HSE06 run on foordite (tin niobate), uniaxial [100] strain of -1.2% finished: calculated band gap = 2.5 eV [measured: unstrained SnNb2O6 (C2/c): optical gap 2.33 eV (roughly, with about 2.45 eV in most powders from a flux, at an unstated temperature, by diffuse reflectance)]
GW (G0W0@r2SCAN) run on Cs2SrZn2S4 (C2/m) finished: calculated band gap = 4.0 eV
RS-DDH+SOC run on Al2TeS4 (C2/m) finished: calculated band gap = 2.7 eV
r2SCAN run on Mg2YNbO6 (R3), on the lattice of Mg2ScNbO6 finished: calculated band gap = 4.3 eV
BEEF-vdW run on intermetallic Ti2CuAl3 (Pm, monoclinic) finished: calculated band gap = 0.0 eV
DD-r2SCANH run on 2H-molybdenum ditelluride, uniaxial [0001] strain of +2% finished: calculated band gap = 1.3 eV [measured: unstrained MoTe2 (2H, P63/mmc): band gap 1.0 eV (indirect, bulk)]
r2SCAN run on intermetallic TiRh2Al3 (Pm, monoclinic) finished: calculated band gap = 0.0 eV
evGW0@PBEsol run on aluminum arsenate (F-43m, cubic) finished: calculated band gap = 8.5 eV